Q: What does BLYP give for tetragonal Pb2CoZnS4 in P4/mmm (at 1 gigapascals)?
A: The net magnetization is 0.2 μB per atom.

Task: estimate the PBE result for tetragonal HgMnTe2 in P-4m2 (+0.75% biaxial strain parallel to (001)).
Answer: net magnetization 0.0 μB per atom

Task: estimate the PBE+U result for ZnCrFeO4 spinel in Imma.
Answer: net magnetization 0.3 μB per atom

Q: What does PBE give for monoclinic Na2CuF4 in P2_1/c (+3% axial strain along [010] at fixed cross-section)?
A: The net magnetization is 0.1 μB per atom.

Q: What does PBE give for trigonal Re4Se3Te5 in P3m1?
A: The net magnetization is 0.2 μB per atom.

Q: What does PBEsol give for hexagonal MnCoGe in P6_3/mmc (-2% biaxial strain parallel to (0001))?
A: The net magnetization is 0.9 μB per atom.
In the lab, unstrained MnCoGe (Ni2In type, P63/mmc) shows a saturation moment per atom of 0.9 μB.

Q: What does PBEsol give for B2 HfCo (remark: not the ground state; doubtful)?
A: The net magnetization is 0.3 μB per atom.

Task: estimate the PBEsol result for rhombohedral CoNi2Fe2 in R3m.
Answer: net magnetization 1.6 μB per atom

Q: What does r2SCAN give for bcc Fe in Im-3m (-1.5% biaxial strain in the (001) plane)?
A: The net magnetization is 2.6 μB per atom.
In the lab, unstrained Fe (Im-3m) shows a saturation moment per atom of 2.22 μB (from saturation magnetisation).

Task: estimate the r2SCAN+rVV10 result for tetragonal TiCrN2 in P4/mmm (+1.2% biaxial strain parallel to (110)).
Answer: net magnetization 0.6 μB per atom

Q: What does r2SCAN+rVV10 give for monoclinic VPtTe4 in P2/m?
A: The net magnetization is 0.3 μB per atom.

Q: What does PBEsol give for tetragonal FeCoPt6 in P4mm?
A: The net magnetization is 0.0 μB per atom.

Q: What does PBE give for orthorhombic CoNiCu in Fmm2?
A: The net magnetization is 0.7 μB per atom.

Task: estimate the r2SCAN result for CdI2-type iron dibromide.
Answer: net magnetization 1.3 μB per atom
In experiments on FeBr2 (P-3m1), the saturation moment per atom is 1.416 μB (in a saturating field, 4.2 K, magnetization above the metamagnetic transition at 3.15 T).

Task: estimate the PBE+U result for orthorhombic GdPtGe in Pnma.
Answer: net magnetization 2.4 μB per atom

Task: estimate the LDA result for orthorhombic FePtNi2 in Cmmm.
Answer: net magnetization 1.1 μB per atom